First-principles data

At the PBE level, a neutral vacant Ge site in ordered Sn0.5Ge0.5O2 (space group #113) (24-atom cell) shows a calculated largest eigenvalue gap in the neighborhood of the Fermi level of 1.414 eV and a calculated E_gap (HOMO-LUMO) of 0.000 eV. According to HSE06@PBE, a neutral interstitial O atom in magnesium germanium nitride (space group #156) (under +1.6% of biaxial strain in the (0001) plane (on the ordered crystal's own axes), 36-atom cell) has a calculated largest eigenvalue gap in the neighborhood of the Fermi level of 1.484 eV and a calculated E_gap (HOMO-LUMO) of 1.484 eV. Experiment gives MgGeN2 (Pna21) a band gap of 4.28 eV (film, optical transmittance). At the HSE06@PBE level, MgZnCl4 (space group C2/m) shows a calculated largest eigenvalue gap in the neighborhood of the Fermi level of 5.859 eV and a calculated E_gap (HOMO-LUMO) of 5.859 eV. At the LDA level, sodium chromium selenide (NaCrSe2) (space group #166) shows a calculated largest eigenvalue gap in the neighborhood of the Fermi level of 0.570 eV and a calculated E_gap (HOMO-LUMO) of 0.570 eV. At the PBE level, a neutral Mn vacancy in NaMnO2 (space group P-1) (24-atom cell) shows a calculated largest eigenvalue gap in the neighborhood of the Fermi level of 0.690 eV and a calculated E_gap (HOMO-LUMO) of 0.690 eV. At the HSE06@PBE level, a neutral vacant O site (site 4 of 5) in GeIn2O7Si (space group #8) (33-atom cell) shows a calculated largest eigenvalue gap in the neighborhood of the Fermi level of 2.418 eV and a calculated E_gap (HOMO-LUMO) of 2.418 eV. At the HSE06 level, aluminum indium nitride (Al2InN3) (space group #36) shows a calculated largest eigenvalue gap in the neighborhood of the Fermi level of 3.343 eV and a calculated E_gap (HOMO-LUMO) of 3.343 eV. According to LDA, a neutral vacant S site (site 1 of 3) in ordered ZnS0.5Se0.5 (space group #156) (48-atom cell) has a calculated largest eigenvalue gap in the neighborhood of the Fermi level of 1.307 eV and a calculated E_gap (HOMO-LUMO) of 1.307 eV. At the HSE06@PBE level, zinc-blende gallium nitride (space group #216) shows a calculated largest eigenvalue gap in the neighborhood of the Fermi level of 3.032 eV and a calculated E_gap (HOMO-LUMO) of 3.032 eV. Experimentally, it has a band gap of 3.3 eV (zincblende, 0 K, direct). At the MS2 level, neutral Cd on the Sn site (site 2 of 2) in cadmium tin oxide (Cd2Sn3O8) (space group #12) (26-atom cell) shows a calculated largest eigenvalue gap in the neighborhood of the Fermi level of 0.533 eV and a calculated E_gap (HOMO-LUMO) of 0.298 eV. According to vdW-DF-cx, a neutral vacant P site in AlAs2In2P (space group #8) (36-atom cell) has a calculated largest eigenvalue gap in the neighborhood of the Fermi level of 0.588 eV and a calculated E_gap (HOMO-LUMO) of 0.000 eV. According to vdW-DF, a Hf substitutional on Sc in ordered Sc0.25In0.75N (space group #6) (1 in 4) has a calculated largest eigenvalue gap in the neighborhood of the Fermi level of 0.811 eV and a calculated E_gap (HOMO-LUMO) of 0.000 eV.